First-principles data

1. HfTaMoC3 [P3m1, #156]: DFT (r2SCAN) volume 11.3 Å³ per atom
2. GeSb2STe3, two-dimensional (2D) nanosheet: DFT (LDA) lattice constant a 4.068 Å, mean distance to the nearest neighbour 2.834 Å, height between the outermost atoms 10.30 Å
3. rock-salt ZrN [Fm-3m], +3% biaxial strain in the (001) plane: PET-MAD-S 1.6 (machine-learned potential) volume 12.8 Å³ per atom; vs measured: unstrained ZrN (Fm-3m): volume = 11.99 Å³/atom (diffraction)
4. Al2PAs [R-3m]: GFN1-xTB (tight binding) volume 16.8 Å³ per atom
5. K4PI [R-3m, #166]: hybrid DFT (HSE06) theoretical smallest direct gap 0.698 eV
6. GaSc2BN4 [Pmm2, #25]: rev-vdW-DF2 theoretical band gap 0.00 eV
7. Cs2LiGaCl6 [P4/mmm, #123], keeping the Cs2LiGaBr6 lattice: DFT (PBEsol) electron effective mass 0.70 electron masses
8. CoAgCu6 [P4/mmm], -3% biaxial strain in the (001) plane, other dimensions held: DFT (PBEsol) magnetic moment 0.14 μB per atom